Simulation summary

At the HSE06 level, barium tetragermanate (BaGe4O9) (space group #150) (-0.8% (11-20) biaxial strain) shows a calculated min. direct gap of 5.264 eV.
According to DD-r2SCANH, NaSc2AsO6 (space group R3) has a calculated min. direct gap of 6.409 eV.
At the QSGW level, silicon tetrachloride (SiCl4) (space group #217) (under 1.5 GPa pressure) shows a calculated min. direct gap of 10.37 eV.
According to HSE06, BaCa4Te3Se2 (space group Cm) (+2.4% biaxial strain in the (010) plane, other dimensions held) has a calculated min. direct gap of 2.808 eV, an orientationally averaged effective hole mass (harmonic average) of 0.398 m_e, a strain energy of 10.30 meV per atom and a mean biaxial stress (tension positive) of 2.033 GPa.
At the GW (G₀W₀@PBEsol) level, HfAl2SrO6 (space group #155) shows a calculated min. direct gap of 5.519 eV.
At the Hartree-Fock level, TiZrIn2F10 (space group #12) shows a calculated min. direct gap of 9.193 eV.
At the r2SCAN0 level, MoWSn2S8 (space group #156) (-0.5% strain applied along the [1-100] axis) (remark: doubtful: the step to a band edge, which was taken from another method's bands, may not hold here) shows a calculated min. direct gap of 2.308 eV.
When TiO2 (I41/amd) is measured, the smallest direct gap is 3.5 eV (anatase) and the hole mass is 0.8 m_e (anatase). At the HSE06 level, anatase (titanium dioxide) shows a calculated min. direct gap of 4.022 eV and an orientationally averaged effective hole mass (harmonic average) of 1.413 m_e.
At the r2SCAN level, TiBa3O5 (space group #215) shows a calculated min. direct gap of 2.738 eV.
According to HSE06, Cd6SiO8 (space group Fm-3m) (at 2 GPa) has a calculated min. direct gap of 1.410 eV.
Experimentally, unstrained LaSF (tetragonal, PbFCl type, P4/nmm) has an optical gap of 3.0 eV (diffuse reflectance). At the HSE06 level, PbFCl-type lanthanum fluorosulfide (+0.5% (001) biaxial strain) shows a calculated min. direct gap of 2.238 eV.
At the r2SCAN level, La4NiO8 (space group Cmmm) (+1% uniaxial strain along [001], other dimensions held) shows a calculated min. direct gap of 0.960 eV.
At the r2SCAN level, AgLaAsF (space group #129) shows a calculated min. direct gap of 0.357 eV.
At the WC level, Mg2Hg4SeTe5 (space group #8) shows a calculated min. direct gap of 0.180 eV.
At the LDA level, HfK2HF5 (space group #38) shows a calculated min. direct gap of 4.923 eV.
According to r2SCANh, Ge2Bi2S5 (space group #164) has a calculated min. direct gap of 1.139 eV and an optical transition energy (median) of 3.285 eV.
According to AM05, SnTiBa2O6 (space group #225) (under biaxial strain of -2.25% in the (001) plane, other dimensions fixed) has a calculated min. direct gap of 3.100 eV.
According to HSE06+D3, molybdenum hexafluoride (MoF6) (space group #162) has a calculated min. direct gap of 6.111 eV.
According to PBEsol+D3(BJ), sulfur dioxide (SO2) (space group #9) has a calculated min. direct gap of 3.044 eV.
According to PBEsol, Ga2Y2Sc3N7 (space group #160) (-2.4% (0001) biaxial strain) has a calculated min. direct gap of 0.709 eV.
At the HSE06 level, wurtzite SiGe shows a calculated min. direct gap of 1.129 eV.
At the r2SCAN+D3(BJ)-ATM level, C5H4N2O2 (space group #11) (-3% strain applied along the [010] axis) shows a calculated min. direct gap of 3.101 eV.
When SrO (Fm-3m) is measured, the smallest direct gap is 5.79 eV (at X, at an unstated temperature, by optical measurements, on a single crystal). According to optPBE-vdW, NaCl-type strontium oxide has a calculated min. direct gap of 3.475 eV.
At the rVV10 level, Be2KF5 (space group #5) shows a calculated min. direct gap of 6.932 eV.
At the M06-SX level, PbGe2Se3 (space group #11) (cell parameters taken from PbSn2Se3) shows a calculated min. direct gap of 0.731 eV.
According to HSE06, Mg2Fr4TeSe3 (space group #8) has a calculated min. direct gap of 2.878 eV.
In the lab, NbSrNO2 (alloy, I4/mcm) shows a band gap of 1.9 eV (optical absorption edge). According to vdW-DF, NbSrNO2 (space group #99) has a calculated min. direct gap of 2.096 eV.
According to MS-PBEl, CS2 (space group Pna21) (at 1.5 GPa) has a calculated min. direct gap of 3.172 eV.
At the r2SCAN level, SnGeSi6 (space group #82) (+2.4% (100) biaxial strain) shows a calculated min. direct gap of 0.701 eV.
At the HSE06+D3 level, hafnium disulfide (HfS2) (space group #205) shows a calculated min. direct gap of 1.506 eV and a total energy with respect to the Fd-3m structure of 283.7 meV per atom.
According to r2SCAN+D3(BJ), C4H6As10 (space group P21/c) (at 1 GPa) has a calculated min. direct gap of 0.224 eV.
According to evGW0@r2SCAN, MnRh2S4 (space group Fd-3m) has a calculated min. direct gap of 1.440 eV.